Simulation summary

Formula & Space group & System & Functional & Remark & Computed band gap [eV] & measured \\
\hline
CdSnS$_3$ (cadmium tin sulfide) & R32 & under +4.5% shear between [0001] and [11$\bar{2}$0] & LDA & - & 0.0 & - \\
chalcopyrite ZnGeAs$_2$ & I$\bar{4}$2d & under biaxial strain of +4.5% in the (001) plane & PBEsol & - & 0.0 & unstrained ZnGeAs2 (I-42d): band gap 1.15 eV \\
Al1 Cs1 O4 Si1 & Pnc2 & - & RPBE & - & 4.1 & - \\
Ge1 Hf1 O8 Ti2 & P2 & ε$_{biax}$ = +2.4% in the (001) plane, all other strains zero & PBEsol & - & 2.7 & - \\
ordered Ga$_{0.8}$Al$_{0.2}$As$_{0.2}$P$_{0.2}$Sb$_{0.6}$ & P1 & ordering with P1 symmetry, 80% of pairs unlike & AM05 & - & 0.2 & - \\
S1 Se1 W1 & P$\bar{3}$m1 & under biaxial strain of -1.2% in the (0001) plane & GW (G₀W₀@PBE) & doubtful & 1.4 & S1 Se1 W1 (P3m1): optical gap 1.9 eV (film, 1 layer, 0 K, photoluminescence) \\
ordered Al$_2$Mg$_{0.5}$Zn$_{0.5}$O$_4$ & F$\bar{4}$3m & under biaxial strain of -2% in the (111) plane & PBE & - & 4.4 & - \\
ordered AlSe$_{0.5}$S$_{0.5}$ & R3m & - & HSE06@PBE & - & 2.0 & - \\
MgInSe2I & P2/m & - & PBE+rVV10L & - & 0.5 & - \\
NiBr$_2$ (nickel bromide) & - & two-dimensional structure & TPSS & - & 1.1 & - \\
As2 O1 Te2 & P4/nmm & 4 GPa & PBE+D3(BJ) & - & 0.0 & - \\
anatase-type SnO$_2$ & - & with the lattice vectors of ZrO$_2$ & GW (G₀W₀@PBE) & - & 2.7 & unstrained SnO2 (P42/mnm): band gap 3.5 eV (approximate) \\
Ruddlesden-Popper Ba$_2$SnO$_4$ & I4/mmm & - & GW (G₀W₀@PBE) & - & 4.3 & - \\
TlGaTe$_2$ (thallium gallium telluride) & - & two-dimensional structure & HSE06@PBE & - & 1.3 & - \\
ordered Sn$_{0.125}$Si$_{0.875}$C & R3m & uniaxially strained by +2% along [11$\bar{2}$0] & PBEsol+D3(BJ) & doubtful: the gap is so narrow that the bands may be crossed or inverted & 0.1 & - \\
Ta-Ti-Al compound TaTi$_2$Al$_6$ & C222 & - & PBEsol & - & 0.0 & - \\
β-Si$_3$N$_4$ & - & under +1.5% shear between [11$\bar{2}$0] and [1$\bar{1}$00] & PBEsol & - & 4.2 & unstrained Si3N4 (amorphous): band gap 5.0 eV (stoichiometric) \\
TiGe2O6 & C2 & -2% biaxial strain in the (010) plane & PBE & - & 4.0 & - \\
Ba$_2$BiNbO$_6$ (barium bismuth niobium oxide) & Pmm2 & - & HSE06@PBE & - & 2.7 & Ba2BiNbO6 (double perovskite, R-3): band gap 2.8 eV (film, 300 K, UV-vis-NIR absorption) \\
ordered W$_{0.75}$Mo$_{0.25}$S$_2$ & Imm2 & - & PBE+D3(BJ) & - & 0.8 & W0.75Mo0.25S2 (alloy, P63/mmc): band gap 2.27 eV (1 layer, 300 K, scanning tunnelling spectroscopy) \\
Al1 La1 Nb1 O6 Pb1 & F$\bar{4}$3m & under biaxial strain of -3% in the (001) plane & r2SCAN & - & 0.0 & - \\
delta-WN & - & ε$_{biax}$ = -2.25% in the (0001) plane, all other strains zero & r2SCAN & - & 0.0 & - \\
ordered Ga$_{0.5}$Al$_{0.5}$BN$_2$ & Cm & under biaxial strain of -2% in the (100) plane & PBEsol & - & 3.9 & - \\
InAl$_2$N$_3$ (indium aluminum nitride) & Cm & - & PBE0@PBE & - & 3.5 & - \\
Co-Pt-Pd compound Co$_7$PtPd$_6$ & P4/mmm & 4 GPa & vdW-DF2 & - & 0.0 & - \\
PbPt$_3$S$_4$ (lead platinum sulfide) & Pmmm & - & PBEsol & - & 0.0 & - \\
B1 In3 N4 & Cm & - & HSE06 & - & 1.0 & - \\
Ge1 N2 O1 Si1 & Cc & under biaxial strain of +3% in the (001) plane & GLLB-SC & - & 5.2 & - \\
Y$_3$GaN$_4$ (yttrium gallium nitride) & R$\bar{3}$m & - & LAK & - & 1.3 & - \\
Ag1 B2 Na1 Se4 & I422 & - & PBE+D3(BJ) & - & 0.9 & - \\
CsRbPtCl$_6$ (cesium rubidium platinum chloride) & F$\bar{4}$3m & 4 GPa & HSE06@PBE & - & 2.9 & - \\
zinc-blende CdS & - & uniaxially strained by -2% along [001] & GW (G₀W₀@PBE) & - & 1.9 & unstrained CdS (sphalerite, F-43m): band gap 2.42 eV (298 K) \\